Computed values

## InAl3As4 [Cm, #8], +2% [001] uniaxial strain, lateral dimensions fixed
DFT (PBE) results
calculated smallest valence-to-conduction band gap at the same k-point: 1.080 eV

## HfWTi2Si4 [Pm, #6], +3% equibiaxial strain in (001), other strain components zero
DFT (PBEsol) results
mean nearest-neighbour (NN) spacing: 2.542 Å
shortest Hf nearest-neighbour distance: 2.674 Å
longest Hf bond length in the first coordination shell: 2.832 Å

## Sc2InGaN4 [Cmmm, #65]
r2SCAN+rVV10 results
Hill-averaged shear modulus GH: 135.2 GPa
E_Hill: 332.3 GPa
νH: 0.229
polycrystalline P-wave velocity: 7.949 km s⁻¹
vt (polycrystal): 4.711 km s⁻¹

## Li2CuO2 (lithium cuprate) [C2/m, #12]
SevenNet-0 (machine-learned potential) results
total energy with respect to the Immm-ordered phase: 114.5 meV/atom

## InSc3O6 [Cm]
PW91 results
calculated electronic band gap: 3.61 eV

## LiBPbO4 [I-4, #82]
DFT-LDA results
harmonic mean of the directional hole effective masses: 2.656 mₑ

## VMo2Si6 [Fmmm, #69], (100) biaxial strain, ε = -1.5%
DFT (PBE) results
volume: 13.0 Å³/atom

## zincblende aluminum arsenide [F-43m, #216], (001) biaxial strain, ε = -2%
DFT (PBE) results
frequency of the lowest Γ-point optical mode (negative values denote imaginary frequencies): 352.7 cm^-1
relative permittivity εr (electronic contribution, averaged over directions): 9.432
expt.: unstrained AlAs (F-43m): electronic permittivity 8.16

## V2Mo2Ge3Si5 [Amm2, #38], in the Nb2Mo2Ge3Si5 lattice
DFT (r2SCAN) results
average DOS within approximately ±0.4 eV of the Fermi level: 0.364 states/eV per atom

## TiGeSiN4 [Pm, #6]
PET-OMAD-S+D3(BJ) (machine-learned potential) results
E_form: -0.93 eV/atom

## Si7Ge [P-43m, #215], (001) biaxial strain, ε = +1.2%
DFT (r2SCAN) results
elastic strain energy: 3.204 meV/atom
⟨σ∥⟩ (tension positive): 2.082 GPa

## GaAlNP [P3m1, #156], (0001) biaxial strain, ε = +2%
DFT (PBEsol) results
calculated electronic band gap: 0.00 eV

## MnBi2Se2Te2 [R3m, #160]
r2SCAN+rVV10 results
maximum spin magnetic moment on a single atom: 4.370 Bohr magnetons

## HfZrO4 (HZO) [P-4m2, #115], P = 3 GPa
GW (G0W0 from PBEsol) results
calculated smallest valence-to-conduction band gap at the same k-point: 6.129 eV

## K2NiF4-type barium orthostannate, (001) biaxial strain, ε = -2.4%
DFT-LDA results
calculated electronic band gap: 2.54 eV

## BeCd3S2Se2 [P3m1], +0.5% biaxial strain in the (11-20) plane
PET-OMAD-S (machine-learned potential) results
volume: 23.7 Å³/atom

## Hf2GeO6 [P-3m1]
DFT (PBE) results
calculated electronic band gap: 2.19 eV

## W2MoO9 [Cmmm], at 10 GPa
HSE06@PBE results
calculated smallest valence-to-conduction band gap at the same k-point: 2.658 eV

## Li2ZnCrF7 [Ima2, #46]
PBE+U results
maximum spin magnetic moment on a single atom: 2.920 Bohr magnetons

## Mg2CeCu9 [P6_3/mmc, #194]
MACE-MPA-0 (machine-learned potential) results
E_form: -0.15 eV/atom

## NbMo3S6Se2 [Pm]
PBE+D3(BJ) results
ρ_calc: 5.572 g/cm3
mean nearest-neighbour (NN) spacing: 2.430 Å
a-axis length: 5.578 Å
lattice parameter b: 3.221 Å
cell parameter along the c axis: 12.13 Å
angle β between the conventional lattice vectors a and c: 90.11 degrees

## Li2TaPO6 [P4/m, #83], P = 8 GPa
MACE-MPA-0+D3(BJ) (machine-learned potential) results
remark: without LO-TO splitting
maximum zone-center phonon frequency (no LO-TO splitting): 941 cm^-1

## InAgBr2 [R3m, #160]
DFT (PBEsol) results
calculated electronic band gap: 1.69 eV

## B3 hafnium nitride
PET-OMAD-S (machine-learned potential) results
bulk modulus B: 194 GPa
expt.: HfN (Fm-3m): bulk modulus 260 GPa